Calculations on SnSi2GeO8 in P2, #3 with DFT-PBEsol yield an effective mass of electrons of 0.29 m_e. With DFT (LDA), we obtain for ScGa3C3 in P-6m2 an enthalpy of formation of 0.63 eV per atom. With DFT (LDA), we obtain for CdSnF4 in R-3m, #166 (remark: doubtful) a lowest optical-branch frequency at the BZ center (negative for an imaginary mode) of 71.96 cm⁻¹. With DFT-PBE, we obtain for beta-FeB in Pnma (spins ferromagnetic) a cell parameter a of 5.439 Å, a b-axis length of 2.949 Å, a lattice parameter c of 4.004 Å, a ρ of 6.893 g/cm^3 and a mean nearest-neighbor separation of 1.968 Å. In the lab, FeB (Pnma) shows a = 5.51, b = 2.95, c = 4.06 Å (powder, room-temperature XRD, on the paper's own axes) and a density of 6.75 g/cm³. Calculations on MnFeGa4O8 in F-43m, #216 with DFT-PBEsol (remark: not the ground state) yield a cell parameter a of 8.414 Å, a ρ of 5.772 g/cm^3, a mean nearest-neighbor separation of 1.997 Å, a shortest O–X distance (X in the first shell) of 1.992 Å and a distance from oxygen to the furthest atom in its first coordination sphere of 2.012 Å. Calculations on Hf5C5O2 in C2/m with DFT-r2SCAN (remark: doubtful: it includes the strain energy of another functional's geometry) yield an enthalpy of formation of -1.45 eV per atom. Calculations on rock-salt LaP in Fm-3m (-3% biaxial strain in the (001) plane) with PBEsol+SOC (remark: doubtful) yield a D(E) averaged from about 0.2 eV below to about 0.2 eV above EF of 0.123 states/eV per atom. Calculations on KI in Cmcm, #63 with rev-vdW-DF2 yield an average volume per atom of 40.7 A^3/atom. As measured, KI (Fm-3m) has a volume of 44.09 Å³/atom (diffraction).